How well do first-principles methods describe cubic BaSnO3 (Pm-3m)?

Static dielectric constant
- calculated, r2SCAN+D3: 17.8
- calculated, DFT (r2SCAN): 18.3
- calculated, B3LYP: 21.1
- calculated, RPBE: 27.3
- calculated, DFT (PBEsol): 22.33
- calculated, revPBE+D3: 22.5
- calculated, r2SCAN0: 16.5
- calculated, DFT (PBE): 24.6
- calculated, PBE+D3: 22.6
- calculated, DFT-LDA: 21
- calculated, hybrid DFT (HSE06): 19.4
- calculated, PBE0: 19.1
- calculated, r2SCAN+rVV10: 17.6
- calculated, r2SCAN+D4: 18
- lab: 18 (298 K, at 2.5 MHz)

Debye temperature
- calculated, LAK: 516.5 K
- calculated, MS2: 503 K
- calculated, hybrid DFT (HSE06): 515.5 K
- calculated, PBE+D3: 494 K
- calculated, CHGNet 0.3.0 (machine-learned potential): 379.9 K
- calculated, vdW-DF-cx: 505 K
- calculated, AM05: 498 K
- calculated, DFT (r2SCAN): 517 K
- calculated, DFT-LDA: 517.7 K
- calculated, DFT (PBE): 483.8 K
- calculated, DFT (PBEsol): 502.3 K
- calculated, SCAN: 517 K
- calculated, PBE+D3(BJ): 491.2 K
- calculated, PBE0: 517 K
- lab: 522 K (cubic, ceramic, from elastic constants)
- lab: 497 K (single crystal, calorimetric, flux-grown, undoped)

Volume
- calculated, vdW-DF3-opt1: 14.02 Å³/atom
- calculated, optPBE-vdW: 14.65 Å³/atom
- calculated, SCAN: 14.07 Å³/atom
- calculated, B3LYP: 14.47 Å³/atom
- calculated, PBE+rVV10L: 14.51 Å³/atom
- calculated, PBE+SOC: 14.67 Å³/atom
- calculated, CHGNet 0.3.0 (machine-learned potential): 14.69 Å³/atom
- calculated, hybrid DFT (HSE06): 14 Å³/atom
- calculated, DFT (PBEsol): 14.04 Å³/atom
- calculated, vdW-DF-C09: 14.31 Å³/atom
- calculated, DFT (r2SCAN): 14.1 Å³/atom
- calculated, CHGNet 0.3.0+D3(BJ) (machine-learned potential): 14.41 Å³/atom
- calculated, PET-MAD-S 1.6 (machine-learned potential): 14.09 Å³/atom
- calculated, DFT-LDA: 13.68 Å³/atom
- lab: 13.87 Å³/atom (diffraction)

Lattice thermal conductivity at 300 K
- calculated, Boltzmann equation in the hybrid HSE06, by the Boltzmann equation in HSE06: 7.95 W/(m K)
- calculated, Boltzmann equation in r2SCAN: 8.42 W/(m K)
- calculated, Boltzmann equation in the hybrid HSE06: 8 W/(m K)
- calculated, Boltzmann equation in PET-MAD, on a structure that the potential relaxed and DFT didn't, by the Boltzmann equation in a learned potential: 8.9 W/(m K)
- calculated, Boltzmann equation in r2SCAN+rVV10: 9.09 W/(m K)
- calculated, DFT (r2SCAN): 8.4 W/(m K)
- lab: 9.7 W/(m K) (thermal conductivity, cubic, ceramic, 298 K)
- lab: 13.2 W/(m K) (thermal conductivity, single crystal, 300 K, 3-omega)

Transverse speed of sound
- calculated, BLYP: 3.51 km/s
- calculated, rev-vdW-DF2: 3.67 km/s
- calculated, MS2: 3.7 km/s
- calculated, r2SCAN+D3(BJ): 3.841 km/s
- calculated, RPBE+D3: 3.564 km/s
- calculated, r2SCAN+D4: 3.81 km/s
- calculated, AM05: 3.64 km/s
- calculated, DFT (PBEsol): 3.676 km/s
- calculated, hybrid DFT (HSE06): 3.765 km/s
- calculated, DFT-LDA: 3.759 km/s
- calculated, DFT (r2SCAN): 3.79 km/s
- calculated, DFT (PBE): 3.595 km/s
- calculated, WC: 3.754 km/s
- calculated, vdW-DF3-opt2: 3.68 km/s
- lab: 3.81 km/s (at 95% of the theoretical density, at room temperature, by ultrasonic pulse-echo, on a sintered polycrystal)